Simulation summary

tetragonal CrMn2GaN (P4/mmm) was studied in r2SCAN (remark: doubtful), where its net magnetization equals 0.65 Bohr magnetons per atom.
Within MEAM (force field), α-Ti (+1.5% uniaxial strain along [1-100]) is found to have a volume per atom of 17.7 Å³/atom. When unstrained Ti (P63/mmc) is measured, the volume is 17.66 Å³/atom (diffraction).
Within PBE+D3(BJ), Al3B5As8 (Pm) is found to have a mean distance between the As site and its first-shell neighbors of 2.074 Å.
Within MACE-MPA-0 (machine-learned potential), tetragonal Pb2BiVO6 (P4/mmm) (remark: not the ground state) is found to have a minimum optical phonon frequency ω_min at the Γ point (imaginary modes negative) of -147.9 cm⁻¹.
trigonal ordered AlP0.5As0.5 (P3m1) (+1.2% shear strain between [1-100] and [0001]) was studied in PBEsol, where its theoretical smallest direct gap equals 1.860 eV.
Within PBEsol, monoclinic ordered In0.75Ga0.25N (Pm) (+3.6% shear strain between [010] and [100]) is found to have an E_strain of 3.114 meV per atom and a shearing stress of 1.923 GPa.
trigonal Au2CuSn3 (P-3m1) (+2% uniaxial strain along [1-100]) was studied in PBEsol, where its mean transverse strain ε_trans equals -0.750 %.
Within PBE, monoclinic ordered TaW0.5Mo1.5C3 (Cm) is found to have a volume per atom of 10.7 Å³/atom.
Na2Mg2CS (P4mm) was studied in PBEsol, where its theoretical electronic band gap equals 0.66 eV.
Within PW91, cubic BaSrMgReO6 (F-43m) (+1.5% uniaxial strain along [001]) is found to have a density of states within about 0.2 eV of the Fermi energy of 0.391 states/eV per atom, a spin polarization P close to the Fermi level of 78.42 % and a largest on-site spin moment of 0.661 Bohr magnetons.
tetragonal NaScTe2 (I4/mcm) was studied in LDA, where its directionally averaged hole effective mass (harmonic mean) equals 0.527 m_e.
rhombohedral ordered Hf0.6Zr0.4N (R-3m) was studied in SevenNet-0 (machine-learned potential) (remark: without LO-TO splitting), where its highest-frequency Γ mode without LO–TO splitting equals 488 cm⁻¹.
CsLaNb2O7 (P4/mmm) (+2.25% uniaxial strain along [001]) was studied in PBEsol, where its theoretical smallest direct gap equals 1.866 eV.
Within HSE06, a sheet of GeSe (-3% biaxial strain in its plane) (remark: doubtful: the k-points may have missed a band edge, or a crossing of bands) is found to have a theoretical electronic band gap of 0.77 eV.
ZrPtS4 (C2/m) (-1.6% uniaxial strain along [001]) was studied in rVV10, where its minimum optical phonon frequency ω_min at the Γ point (imaginary modes negative) equals -110.4 cm⁻¹.
Within optB88-vdW, SbBN2 (P-6m2) is found to have a theoretical electronic band gap of 0.00 eV.
Within PET-OMat-S (machine-learned potential), orthorhombic ScNbO4 (Cmmm) is found to have a volume per atom of 12.3 Å³/atom.
Within PBE+D3(BJ), trigonal VSnS2Se2 (P3m1) (+1.6% biaxial strain in the (0001) plane) is found to have a volume per atom of 21.3 Å³/atom.
Within r2SCAN, rock-salt LiF (at 20 GPa) is found to have a length of lattice vector a of 3.753 Å, a density ρ of 3.260 g/cm3, an average distance from each atom to its closest neighbor of 1.876 Å, a minimum first-shell coordination distance d_min of Li of 1.876 Å, a longest Li bond length in the first coordination shell of 1.876 Å and a ΔV/V of -16.11 %. When LiF (Fm-3m) at ambient pressure is measured, a = 4.02 Å. When LiF (cubic, Fm-3m) at ambient pressure is measured, the density is 2.64 g/cm³ (298 K).
Within PBEsol, tetragonal Ruddlesden–Popper La4Ni3O10 (-1.6% biaxial strain in the (001) plane) is found to have a length of lattice vector a of 3.734 Å, a lattice constant c of 27.90 Å, a density ρ of 7.613 g/cm3, an average distance from each atom to its closest neighbor of 2.060 Å, a minimum first-shell coordination distance d_min of La of 2.401 Å and a longest La bond length in the first coordination shell of 2.737 Å. As measured, unstrained La4Ni3O10 (Fmmm) has a density of 7.16 g/cm³ (powder, 298 K, from literature cell parameters, X-ray density). As measured, unstrained La4Ni3O10 (I4/mmm) has a = 3.843, c = 27.942 Å (single crystal, 301.15 K, single-crystal X-ray diffraction).
tetragonal YInF6 (P4/mmm) (+1.5% biaxial strain in the (110) plane) was studied in LDA, where its volume per atom equals 18.8 Å³/atom.
orthorhombic ordered Mg0.75Zn0.25F2 (Immm) was studied in GLLB-SC (remark: doubtful), where its directionally averaged hole effective mass (harmonic mean) equals 3.136 m_e.
trigonal ordered ZnS0.5Se0.5 (P3m1) (+1.5% biaxial strain in the (0001) plane, other dimensions held) was studied in LDA, where its average distance from each atom to its closest neighbor equals 2.349 Å, its minimum first-shell coordination distance d_min of S equals 2.314 Å and its longest S bond length in the first coordination shell equals 2.357 Å.
Within PBEsol, trigonal ordered Hg0.5Zn0.5S (P3m1) (+1% biaxial strain in the (10-10) plane) (remark: without LO-TO splitting) is found to have a highest-frequency Γ mode without LO–TO splitting of 319 cm⁻¹.
monoclinic Cd5Be3Te8 (Cm) was studied in PET-OMAD-S (machine-learned potential), where its modulus of rigidity (Hill average) equals 18.71 GPa, its polycrystalline Young's modulus (Hill) equals 49.26 GPa, its Poisson's ratio (Hill) equals 0.316, its longitudinal wave velocity of the polycrystalline aggregate equals 3.484 km s⁻¹, its transverse wave speed c_T in a polycrystalline solid equals 1.807 km s⁻¹ and its θ_D from the mean sound velocity equals 195.6 K.
10H-ZnS (P63mc) (-0.5% uniaxial strain along [11-20]) was studied in LDA, where its directionally averaged hole effective mass (harmonic mean) equals 0.361 m_e. As measured, unstrained ZnS (phase not stated) has a hole mass of 0.57 m_e (weighted average).
Within PBE, NaCl-type AlAs is found to have a heat of formation of -0.22 eV/atom. As measured, AlAs (zincblende, F-43m) has a formation enthalpy of -116.3 kJ/mol (300 K).
orthorhombic W2Ta3 (Fmmm) was studied in LDA, where its density of states within about 0.2 eV of the Fermi energy equals 0.839 states/eV per atom.
tetragonal Rb2FeP2O7 (P-421m) was studied in PBE+U, where its largest on-site spin moment equals 3.740 Bohr magnetons.
trigonal ordered MoSSe0.5Te0.5 (P3m1) was studied in PBE+D3(BJ), where its length of lattice vector a equals 3.258 Å, its lattice constant c equals 12.61 Å, its density ρ equals 6.625 g/cm3 and its average distance from each atom to its closest neighbor equals 2.499 Å.
RhCu3 (Cmmm) (+1.5% biaxial strain in the (001) plane) was studied in PET-OMAD-S (machine-learned potential), where its volume per atom equals 12.2 Å³/atom.
Within PBEsol, Ba3Al2Si2 (Immm) is found to have a heat of formation of -0.38 eV/atom.